Calculations on YZnAs [P-6m2] with DFT (PBEsol) yield a bulk modulus of 83 GPa.

Calculations on Ca₄Ir₂Pt₂C₃N [No. 69] with PET-OMat-S (machine-learned potential) yield a bulk modulus of 96 GPa.

With DFT (PBEsol), we obtain for Ba₂ReH₇ [No. 8] a bulk modulus of 39 GPa.

With PET-OMAD-S (machine-learned potential), we obtain for Ta₂Ti₅ [No. 139] a bulk modulus of 112 GPa.

Calculations on Y₂Ir₂Cu [No. 71] with DFT (PBEsol) yield a bulk modulus of 137 GPa.

Calculations on K2BaCd2O4 [C2/m] with DFT (PBEsol) yield a bulk modulus of 45 GPa.

With DFT (PBEsol), we obtain for InPO₄ [No. 65] a bulk modulus of 216 GPa. As measured, InPO4 (Cmcm) has a bulk modulus of 97 GPa (powder, synchrotron XRD in a diamond anvil cell).

With MACE-MPA-0 (machine-learned potential), we obtain for Zr₄AgCu [No. 65] a bulk modulus of 108 GPa.

Calculations on Al₅As₄Sb [No. 119] with PET-OMat-S+D3(BJ) (machine-learned potential) yield a bulk modulus of 69 GPa.

With MACE-MPA-0 (machine-learned potential), we obtain for LaIr3Cu2 [P6/mmm] a bulk modulus of 170 GPa.

With DFT (PBEsol), we obtain for Al₂W₅ [No. 166] a bulk modulus of 226 GPa.

With PET-MAD-S 1.6 (machine-learned potential), we obtain for CaAuAl [P4/nmm] a bulk modulus of 61 GPa.

Calculations on K₂ScInO₄ [No. 10] with SevenNet-0 (machine-learned potential) yield a bulk modulus of 89 GPa.

With DFT (PBEsol), we obtain for FeAsO4 [I41md] a bulk modulus of 238 GPa.

With PET-OMAD-S (machine-learned potential), we obtain for Mg2AuAg [P4/mmm] a bulk modulus of 77 GPa.

Calculations on AlIn₃S₆ [No. 8] with DFT (PBEsol) yield a bulk modulus of 21 GPa.

Calculations on Ba₂Ag₅BiSe₂S₄ [No. 12] with PET-MAD-S 1.6+D3(BJ) (machine-learned potential) yield a bulk modulus of 53 GPa.

Calculations on ZnCdHg₂S₄ [No. 82] with Stillinger-Weber (force field) yield a bulk modulus of 66 GPa.

With DFT (PBEsol), we obtain for ZrMo₅C₆ [No. 123] a bulk modulus of 332 GPa.

Calculations on Mg₂Zn₄Se₄STe [No. 1] with HSE06 hybrid DFT yield a bulk modulus of 56 GPa.

Calculations on AlGa3O4F4 [P3m1] with rVV10 yield a bulk modulus of 144 GPa.

Calculations on Ba₄Tl₃InBi₄ [No. 8] with PET-OMat-S (machine-learned potential) yield a bulk modulus of 24 GPa.

With r2SCAN meta-GGA, we obtain for V₂MoCr [No. 225] a bulk modulus of 234 GPa.

With DFT (PBEsol), we obtain for MgCdZn2Te4 [R3m] a bulk modulus of 43 GPa.

With SevenNet-0 (machine-learned potential), we obtain for Au2AgIn [I-4m2] a bulk modulus of 102 GPa.

With PET-MAD-S 1.6 (machine-learned potential), we obtain for MgTaCu₂ [No. 47] a bulk modulus of 111 GPa.

Calculations on Au₃Ni₂In [No. 187] with PET-OMat-S (machine-learned potential) yield a bulk modulus of 125 GPa.

Calculations on MgCd₃Se₃S [No. 160] with DFT (PBEsol) yield a bulk modulus of 53 GPa.

With PET-OMat-S (machine-learned potential), we obtain for Nb3W2Al [P4/mmm] a bulk modulus of 188 GPa.

With PET-OMat-S (machine-learned potential), we obtain for V2Zn2C [R-3m] a bulk modulus of 113 GPa.

Calculations on GaSnSb [No. 164] with SevenNet-l3i5 (machine-learned potential) yield a bulk modulus of 30 GPa.

Calculations on Cs₂AuBr [No. 225] with vdW-DF3-opt2 yield a bulk modulus of 16 GPa.